First-principles data

Al$_{8}$Si (space group #139) was studied in PBEsol, where its E$_{form}$ equals 0.03 eV per atom.
The (110) facet of Cr$_{4}$Fe$_{5}$ (space group #139) (11.8 Å thin film) was studied in PET-OMat-S (machine-learned potential), where its surface energy equals 2.95 J m-2.
Within r²SCAN+SOC, gallium substituting for aluminum in AuAl (space group #63) (1/12 substitution) is found to have a substitution energy E$_{sub}$ of 0.51 eV.
CsRu2AsP (space group Cmcm) was studied in r2SCAN, where its transverse elastic wave velocity in the polycrystal equals 2.174 km/s and its Debye characteristic temperature from elastic data equals 249.9 K.
Within HSE06, the (100) facet of Sc$_{2}$Se$_{3}$ (space group #11) (13.0 Å thin film) is found to have a surface energy of 0.64 J m-2.
Nb$_{2}$AuC (space group #194) was studied in LDA, where its electronic DOS in a window of about ±0.4 eV centered on the Fermi energy equals 0.562 states/eV per atom.
ScInAl$_{4}$N$_{6}$ (space group #8) was studied in PET-OMAD-S (machine-learned potential), where its transverse elastic wave velocity in the polycrystal equals 4.401 km/s and its Debye characteristic temperature from elastic data equals 641.9 K.
The (110) facet of MgY$_{3}$Pd$_{2}$CuAl$_{2}$ (space group #38) (7.5 Å thin film) was studied in HSEsol (remark: doubtful: it includes the strain energy of another functional's geometry), where its surface energy equals 1.48 J m-2.
The (010) facet of MgRuIn$_{2}$ (space group #63) (10.5 Å thin film) was studied in HSE12s (remark: doubtful: it includes the strain energy of another functional's geometry), where its surface energy equals 0.75 J m-2.
Within HSE06, SnGeSe$_{2}$ (space group #14) is found to have a calculated E$_{g}$^dir of 1.634 eV.
Ba2ZrTiN4 (space group P4mm) was studied in HSE06, where its calculated largest E$_{g}$ near the Fermi energy equals 1.918 eV and its calculated energy of the lowest unoccupied state relative to the highest occupied state equals 1.918 eV.
The (11-20) facet of HgGeS (space group #156) (8.9 Å thin film) was studied in r²SCAN+SOC, where its ionization potential (IP) equals 5.25 eV.
Within MS1, SrPtGe (space group #198) is found to have an electronic DOS in a window of about ±0.4 eV centered on the Fermi energy of 0.262 states/eV per atom.
Within HSE03, the (11-20) facet of 2H-Au (4.3 Å thin film) is found to have a calculated band gap E$_{g}$ of 0.00 eV. In experiments on bulk Au (Fm-3m), the band gap is 0 eV (a metal, no gap).
Within r2SCAN, a neutral Cu vacancy in BaSr2Cu (space group R3m) (28-atom cell, from the pure elements) is found to have an E$_{form}$ of -0.39 eV.
Within PET-OMat-S (machine-learned potential), antifluorite Mg$_{2}$Ge (space group #225) is found to have a G$_{Hill}$ of 37.05 GPa, a Young's modulus E in the Hill approximation of 89.47 GPa, a C$_{11}$ of 103.9 GPa, a C$_{12}$ of 24.51 GPa, a C$_{44}$ of 35.39 GPa and a Hill-averaged Poisson ratio of 0.207. When it is measured, the shear modulus is 46.9 GPa (single crystal, isotropic average of measured single-crystal elastic constants), the C11 is 117.9 GPa, the C12 is 23 GPa (sound velocities) and the C44 is 46.5 GPa (sound velocities).